Crystal & Symmetry & System & Theory & Remark & Result & experimental value \\
\hline
low-density non-crystalline InGaZnO$_{4}$ (mass density 5.53 g/cm³) & - & O atom (bonded to 1 Ga and 2 Zn; 3.98 Å from the defect) at an O vacancy holding two H (charge +2; as one H on metal and a hydroxyl; the missing O was bonded to 1 Ga and 2 Zn; nearest metals Ga at 2.1 Å, Zn at 2.2 Å, Zn at 2.5 Å, Zn at 3.3 Å and Ga at 3.9 Å) & LAK on r²SCAN geometries & such values missed their lab check; a learned potential made the glass; the sign means little, as η is near 1 & quadrupole coupling C_Q of ¹⁷O 4.47 MHz & - \\
β-Si$_{3}$N$_{4}$ (10$\bar{1}$0) with surface densities of 4.5 nm⁻² for NH$_{2}$ and 4.5 nm⁻² for NH & - & Si atom (in C3H9Si; bonded to 3 C, and to N of the surface) of the adsorbed product of the step N-H* + SiMe3(NMe2) → N-SiMe3* + HNMe2, θ = 0.76 nm⁻² & r²SCAN+rVV10 & the product may have lower forms & shortest bond length Si-C 1.87 Å; longest bond length Si-C 1.88 Å; bond length Si-N (to the surface) 1.74 Å; height above the adsorbate-free surface's top heavy atom 1.4 Å & - \\
cubic InAs & #216 & APB on (110), laterally shifted from the ideal geometry, p = 2×10²⁰ cm⁻³ & PBEsol on r²SCAN geometries & not checked against measurements & fault energy 343 mJ/m² & - \\
OH-terminated wz-CoO(0001), 5.7 bridge-bonded OH per nm², a model for cobalt's native oxide & - & reaction Ru(tmm)(CO)3 → C7H5O3Ru* + H* (by C-H scission, and then H2O leaves to the gas; Ru(tmm)(CO)3 = tricarbonyl(trimethylenemethane)ruthenium) at a full inhibitor layer of acetylacetone (enol) (bound by Hacac + OH* → C5H7O2* + H2O; 2.8 per nm²), less one molecule per cell,, A = 1.40 nm², P = 10 Pa & transition-state theory on r²SCAN+rVV10 & not checked against measurements; an unconfirmed saddle; other bonds change too; with estimated vibrations & log10 of the net rate per site in s⁻¹, ignoring competing reactions (150 °C) -5.8; log10 of the net rate per site in s⁻¹, ignoring competing reactions (250 °C) -4.1; log10 of the net rate per site in s⁻¹, ignoring competing reactions (350 °C) -3.0 & - \\
gaseous Zr(NH2)3(NMe2) & - & name: triamido(dimethylamido)zirconium & binary-encounter-Bethe (BEB) theory on Hartree-Fock orbitals with an ωB97M-V threshold & not checked against measurements; Hartree-Fock's electronic state may differ from DFT's & peak total electron-impact ionization cross section 20.0 Å²; electron energy at the peak of the ionization cross section 77 eV & - \\
Pt2Si & I4/mmm & (211) surface, outer planes as cut: Si/Pt/Pt/Si at depths of 0.0/0.4/1.3/1.7 Å, axes: 4.0 × 4.0 × 6.0 Å & r²SCAN+rVV10//rev-vdW-DF2 & not checked against measurements & work function 4.70 eV & Pt2Si (I4/mmm): work function 5.17 eV (photoemission in ultrahigh vacuum) \\
free-standing (100) slab of monoclinic (P21/c) ZrO$_{2}$ with 6 cation layers & - & surface peroxide formed by adding 1 O to each face of the 28 Å² cell & one-shot HSE06 on r²SCAN+rVV10 orbitals and geometries & not checked against measurements; the k-mesh can miss a band edge & electron affinity (from the bulk band edge, mean of both faces) 3.30 eV & - \\
C at the Σ3 (112)[1$\bar{1}$0] twin (coherent, symmetric tilt) in bcc Mo & - & interstitial solute, areal density 2.74 nm⁻² & LAK + Landauer transport & the same calculation in r2SCAN missed its lab check on pure metals' clean boundaries; may not be converged & specific resistance added to the clean boundary's 0.161 fΩ m²; specific resistance 0.828 fΩ m²; mean electron reflection probability 48.9 %; Landauer conductance per area 0.5902 ×10¹⁵ S/m² & - \\
bulk GaAs (F-43m) in which 1.56% of the gallium sites are occupied by magnesium (impurity density 3.4×10²⁰ cm⁻³) & - & periodically repeated neutral dopants, lattice constants fixed at the undoped r2SCAN values, no SOC & DFT-r2SCAN & the same calculation in HSE06 missed its lab check & rise of the absorption edge 0.282 eV; optical effective mass of the holes 0.411 m_e; unscreened plasma energy 1.07 eV & - \\
Ta(NH$_{2}$)F$_{3}$(ads) → TaF$_{3}$(ads) + NH$_{2}$(ads) on ε-TaN(10$\bar{1}$1) (N termination) & - & - & rev-vdW-DF2 & - & Ta-N distance in the transition state (breaking bond) 3.28 Å; magnitude of the transition state's imaginary frequency (rigid slab) 134 cm-1; net Bader charge on the adsorbate in the transition state -0.53 e; zero-point correction to the forward barrier -0.06 eV & - \\
ring fragment cyclo[CCHCHCHCH] adsorbed on the Al-terminated RuAl(100) facet & - & - & optB88-vdW//rev-vdW-DF2 & the same calculation in rev-vdW-DF2 missed its lab check & formation energy (against CH4(g) and H2(g)) 5.23 eV & - \\
Ti$_{3}$AlC$_{2}$ MAX phase & - & - & DFT-PBEsol & not checked against measurements & ballistic conductance per area (across the (0001) plane) 0.176 ×10¹⁵ S/m²; ballistic conductance per area (across the (10-10) plane) 0.470 ×10¹⁵ S/m²; ballistic conductance per area (across the (11-20) plane) 0.456 ×10¹⁵ S/m²; ballistic conductance per area (across the (10-11) plane) 0.466 ×10¹⁵ S/m²; ballistic conductance per area (mean over all planes) 0.389 ×10¹⁵ S/m² & - \\
sphalerite (ZnS) & - & Sn at the Zn position, spin-polarized, total moment 0 μB at charge state +2 and 1 μB at charge state +1 & DFT-r2SCAN & this method missed its lab check & transition level above valence band (+2/+1) 1.06 eV; transition level below conduction band (+2/+1) 1.65 eV & - \\
amorphous SiO2 with 4.1 OH per nm² & - & Ga atom (in a molecule with no bond to the surface; bonded to 3 C) of intact adsorbed GaMe3, coverage 0.69 per nm² & r²SCAN+rVV10 & one small patch, and a learned potential made the glass; the surface is metastable, as it has a lower form & shortest bond length Ga-C 1.96 Å; longest bond length Ga-C 1.98 Å; height above the adsorbate-free surface's top heavy atom 1.0 Å & - \\
abstraction reaction ZrCl$_{4}$ + SiH$_{3}$ → ZrCl$_{3}$ + SiH$_{3}$Cl in the gas phase & - & - & transition-state theory with Eckart tunneling on ωB97M-V//ωB97X-D3(BJ) & not checked against measurements & log10 of the rate constant in cm³ molecule⁻¹ s⁻¹ (100 °C, high-pressure limit) -14.7; log10 of the rate constant in cm³ molecule⁻¹ s⁻¹ (200 °C, high-pressure limit) -14.3; log10 of the rate constant in cm³ molecule⁻¹ s⁻¹ (300 °C, high-pressure limit) -13.9; log10 of the rate constant in cm³ molecule⁻¹ s⁻¹ (400 °C, high-pressure limit) -13.6 & - \\
Co(0001) (clean surface) & - & surface Co atom (bonded to 9 Co, and to Cl of the adsorbate; 0.1 Å above the adsorbate-free surface's top heavy atom; one of 7 alike) beside the adsorbed product of the step MoCl4* → MoCl3* + Cl* (earlier: MoCl5 dissociates at its bond to Cl), θ = 1.19 nm⁻² & r²SCAN+rVV10 & the product may have lower forms & shortest bond length Co-Co 2.41 Å; longest bond length Co-Co 2.52 Å; bond length Co-Cl (to the adsorbate) 2.35 Å & - \\